Simulation summary

Compound	Symmetry	System	Theory	Remark	Result	measured
IrCo	I41/amd	-	DFT (PBEsol)	-	longitudinal wave velocity of the polycrystalline aggregate 5.722 km s⁻¹; polycrystalline transverse sound velocity 3.299 km s⁻¹; θD^el 474.6 K	-
LaRh₂P₂	P4/nmm	-	HSE06 hybrid DFT	doubtful: it includes the strain energy of another functional's geometry	enthalpy of formation -1.36 eV per atom	-
ScNbGe	I4/mmm	-	r2SCAN meta-GGA	-	density of states within about 0.4 eV of the Fermi energy 0.813 states/eV per atom	-
W₂Mo₃S₂Se₈	-	vanadium dopant on a Mo site (site 3 of 3) in a sheet, sublattice concentration 1/6	SCAN+rVV10	doubtful	workfunction 5.51 eV	-
ilmenite NiTiO3	R-3	Hf substituting for Ti, 1 in 8	r²SCAN+rVV10	not the ground state	net spin magnetisation per cell 16 Bohr magnetons; largest atomic spin magnetic moment 1.665 Bohr magnetons	-
YAgSeTe	Cmm2	neutral Se self-interstitial, vs. pure elements, 32 atoms/cell	HSE06 hybrid DFT	doubtful: it includes the strain energy of another functional's geometry	formation energy 0.66 eV	-
SnSi₃S₆	R3	-	rev-vdW-DF2	-	hole effective mass (harmonic mean over directions) 0.715 mₑ	-
Si2CGe	Pmc21	Pb substituting for Si (site 1 of 4), 1 in 16	WC	doubtful: the cell, or its vacuum, may be too small for this result	density of states within about 0.4 eV of the Fermi energy 0.126 states/eV per atom	-
Pt₃In₄	R3̄m	neutral Pt self-interstitial, In-rich limit, 28-atom supercell	r²SCAN+SOC	doubtful: it includes the strain energy of another functional's geometry	formation energy 1.16 eV	-
TaW₃S₃Se₅	P3m1	neutral H interstitial defect, 36 atoms per supercell	r²SCAN+D3(BJ)	-	density of states within about 0.4 eV of the Fermi energy 0.136 states/eV per atom	-
VCoNi₃Si₇	Amm2	-	DFT (PBEsol)	-	density of states within about 0.4 eV of the Fermi energy 0.391 states/eV per atom	-
Sr3Bi2	R-3	-	optB88-vdW	doubtful: it includes the strain energy of another functional's geometry	enthalpy of formation -0.99 eV per atom	-
YGa₃	C2/m	neutral antisite Y on the Ga sublattice (10-fold site), Y-rich limit, 36-atom supercell	DFT (PBEsol)	-	formation energy 0.25 eV	-
Mg₂PtSn	P4/mmm	(110) facet, slab thickness = 6.6 Å	DFT-LDA	doubtful	density of states within about 0.2 eV of the Fermi energy 0.469 states/eV per atom	-
K₄OBr₂	I4/mmm	(100) facet, slab thickness = 7.7 Å	DFT (PBEsol)	-	specific surface energy 0.20 J m-2	-
Cd₆S₂Se₃Te	P31m	(101̄0) facet, slab thickness = 6.4 Å	DFT (PBEsol)	-	valence band maximum below the vacuum level 5.78 eV	-
Ti₃GeC	Cmcm	(110) facet, slab thickness = 6.0 Å	r2SCAN meta-GGA	-	average nearest-neighbor distance ⟨dNN⟩ 2.141 Å; film thickness measured between the outermost atomic centers 5.011 Å; minimum distance between any two atoms 1.938 Å	-
BaAlBO3F2	P63/m	-	HSE06 hybrid DFT	-	lattice parameter along the a axis 4.889 Å; c lattice constant 9.481 Å	a = 4.882, c = 9.398 Å (diffraction)
Y₅Si₃	I4/mcm	neutral N interstitial defect, Y-rich limit, 32-atom supercell	PET-OMat-S (machine-learned potential)	-	formation energy -2.75 eV	-
TaS₂	-	As dopant on a S site in a sheet, x_As = 12.5%	vdW-DF-cx	doubtful: the cells may differ in a second way, such as a distortion that only some of them made, so their differences needn't come from the stated change	workfunction 5.98 eV	-
Na3Cu2SbO6	C2/m	Bi substituting for Cu, 1 in 6	HSE12s	not the ground state	calculated gap between the highest occupied and lowest unoccupied levels 0.000 eV; net spin magnetisation per cell 4 Bohr magnetons; largest atomic spin magnetic moment 0.812 Bohr magnetons	-
BeZnTe₂	I4̄2d	Ga dopant on a Zn site, sublattice concentration 1/8	r2SCAN meta-GGA	-	lattice parameter along the a axis 5.932 Å; c lattice constant 11.69 Å; mean dopant-site bond length (CN = 4) 2.765 Å; change in cell volume per atom 1.066 %	-
Fe₂Co₂PtNi	P3̄m1	(101̄0) facet, slab thickness = 14.0 Å	DFT (PBEsol)	-	density of states within about 0.2 eV of the Fermi energy 0.784 states/eV per atom; DOS spin polarization near EF -54.10 %; largest atomic spin magnetic moment 2.947 Bohr magnetons	-
Co₄ZnGa₃	R3̄m	(112̄0) facet, slab thickness = 10.0 Å	SG4	doubtful: it includes the strain energy of another functional's geometry	specific surface energy 2.09 J m-2	-
Sr₂GaSbP	P2₁/m	(010) facet, slab thickness = 6.6 Å	r2SCAN meta-GGA	-	average nearest-neighbor distance ⟨dNN⟩ 2.631 Å; film thickness measured between the outermost atomic centers 5.063 Å; minimum distance between any two atoms 2.222 Å	-
Ir₂InO₆	P3̄1m	(112̄0) facet, slab thickness = 7.7 Å	HISS	-	calculated band gap 0.00 eV	-
Pd5Ni	R32	(10-10) surface, 4.0 Å film	GAM	-	net magnetic moment μ 0.47 μB per atom	-
CaMg₂Au₂	I4/mmm	Cd dopant on a Ca site, sublattice concentration 1/5	r2SCAN meta-GGA	-	substitutional energy 1.72 eV	-
Ti₃MoCu₂	P4/mmm	-	r2SCAN meta-GGA	-	density of states within about 0.4 eV of the Fermi energy 1.071 states/eV per atom; arithmetic mean of the Voigt and Reuss shear moduli 41.63 GPa; Hill-averaged Young's modulus 114.2 GPa; elastic tensor component C11 214.8 GPa; elastic tensor component C12 128.5 GPa; elastic tensor component C13 122.5 GPa	-
Ir3ZnGa2	P4/mmm	Mg substituting for Zn, 1 in 4	PET-OMat-S (machine-learned potential)	-	substitutional energy -0.59 eV	-
VMo₂CrN₄	P6̄m2	(112̄0) facet, slab thickness = 4.1 Å	HSE06 hybrid DFT	-	calculated band gap 0.00 eV	-
CaAg₂GaS₄	I4̄2m	(100) facet, slab thickness = 10.2 Å	DFT (PBEsol)	-	specific surface energy 0.44 J m-2	-